First-principles data

According to MGGAC, AgF₆Rb [R3̄m, #166] (remark: doubtful) has a mean electron effective mass of 3.90 m_e.

According to HSE, AlO₆SbZn₂ [R3, #146] has a mean electron effective mass of 0.29 m_e.

Experimentally, unstrained Bi2O2Se (I4/mmm) has an electron mass of 0.37 m_e (along c). At the vdW-DF2 level, Bi₂O₂Se [I4/mmm, #139] (+1.5% shear strain between [001] and [100]) (remark: doubtful: the gap is so narrow that the bands may be inverted) shows a mean electron effective mass of 0.16 m_e.

At the r2SCAN+rVV10 level, BrNTi [R3̄m, #166] (+1.5% biaxial strain in the (0001) plane, other dimensions held) shows a mean electron effective mass of 1.33 m_e.

According to LDA, F₃HLi₄ [Pm3̄m, #221] (+1.5% uniaxial strain along [111]) (remark: doubtful) has a mean electron effective mass of 1.30 m_e.

According to HSEsol, C₄H₆N₄O₃Se₂ [P1̄, #2] has a mean electron effective mass of 2.52 m_e.

According to GGA-PBEsol, SrCaO2 [R-3m] (+1% biaxial strain in the (0001) plane) has a mean electron effective mass of 0.53 m_e.

At the SCAN level, KP₂TlZn₂ [P3̄m1, #164] shows a mean electron effective mass of 0.35 m_e.

According to r²SCAN, AgF₂LiPb₂Te₂ [P4̄m2, #115] has a mean electron effective mass of 0.26 m_e.

At the vdW-DF level, Ag2CaI4 [C2/m] shows a mean electron effective mass of 0.33 m_e.

At the LDA level, Mg₂O₃Zn [I4/mmm, #139] shows a mean electron effective mass of 0.29 m_e.

According to GGA-PBEsol, Al₃BInN₅ [R3m, #160] has a mean electron effective mass of 0.34 m_e.

At the MVS level, C₆H₈O₄ [P1, #1] (at 4 GPa) (remark: doubtful) shows a mean electron effective mass of 2.36 m_e.

At the HSE level, C₄MgN₈Sn₃ [R3̄m, #166] shows a mean electron effective mass of 0.55 m_e.

At the rev-vdW-DF2 level, K₂O [R3̄m, #166] shows a mean electron effective mass of 0.44 m_e.

According to TASK, ordered Al₀.₂₅In₀.₇₅N [Amm2, #38] has a mean electron effective mass of 0.15 m_e.

At the N12 level, HfO₆SrTe [P312, #149] shows a mean electron effective mass of 0.58 m_e.

According to AM05, AgCaFTe [P4/nmm, #129] (+1% uniaxial strain along [001]) has a mean electron effective mass of 0.21 m_e.

According to revTPSS, SrGe3Te4 [Pm] (remark: doubtful) has a mean electron effective mass of 0.25 m_e.

According to r2SCAN+D3(BJ), MnO₄Pd [C2/m, #12] (remark: doubtful) has a mean electron effective mass of 0.97 m_e.

According to r2SCAN+D3(BJ), Se₂Si [Ibam, #72] (+0.75% uniaxial strain along [100]) (remark: doubtful: it relaxed to a cell whose proportions differ from the given one's by over 8%) has a mean electron effective mass of 0.67 m_e.

According to HSE06+D3(BJ), C₁₆H₁₆N₂S₄ [P1̄, #2] (remark: doubtful) has a mean electron effective mass of 3.67 m_e.

At the rVV10 level, C₁₀H₈Cl₂CuI₂N₂ [P1̄, #2] (+1.5% uniaxial strain along [100]) (remark: doubtful) shows a mean electron effective mass of 3.47 m_e.

At the r²SCAN level, CdCN2 [R-3m] (-1.6% biaxial strain in the (0001) plane) shows a mean electron effective mass of 0.70 m_e.